hexagonal close-packed zinc metal, +1% uniaxial strain along [0001] by TPSS → electronic density of states near the Fermi level (within about 0.2 eV) 0.196 states/eV per atom, mean Fermi speed 14.64 10⁵ m/s
GaBNAs (space group Pmn21, #31) by DFT-PBEsol → atomic volume 12.6 Å³/atom
SiGe3 (space group P3m1, #156) by GFN1-xTB (tight binding) → minimum optical phonon frequency ω_min at the Γ point (imaginary modes negative) 45.24 cm^-1
NbN (space group I41md), -2% biaxial strain in the (100) plane by PET-OMat-S (machine-learned potential) → atomic volume 10.8 Å³/atom; vs observed: unstrained NbN (Fm-3m): volume 10.50 Å³/atom (diffraction)
SiPbN2F2 (space group Cmmm, #65) by DFT-PBE → atomic volume 13.4 Å³/atom
A-type lutetium sesquioxide by DFT-PBE → bulk modulus 149 GPa; vs observed: Lu2O3 (Ia-3): bulk modulus 139 GPa (293 K)
K2TaNbO6 (space group P4/mmm) by DFT-r2SCAN → atomic volume 12.7 Å³/atom
Eu4TlAl (space group F-43m, #216) by PBE+U → net magnetization 4.96 μB per atom
Ni2GeSi (space group Pmc21), -0.5% biaxial strain in the (100) plane by PET-MAD-S 1.6 (machine-learned potential) → atomic volume 12.6 Å³/atom
C15 YIr2 (space group Fd-3m, #227) by DFT-r2SCAN → atomic volume 17.9 Å³/atom; vs observed: volume 17.58 Å³/atom (diffraction)
NbC (columbium carbide) (space group P63mc, #186), on the lattice of NbN by PW91 → electronic density of states near the Fermi level (within about 0.2 eV) 0.608 states/eV per atom, mean Fermi speed 4.260 10⁵ m/s
Li2TaNbO6 (space group R-3, #148), +2.25% shear strain between [11-20] and [1-100] by HSE06@PBE (remark: doubtful: the k-points may have missed a band edge, or a crossing of bands) → calculated VBM–CBM gap 4.71 eV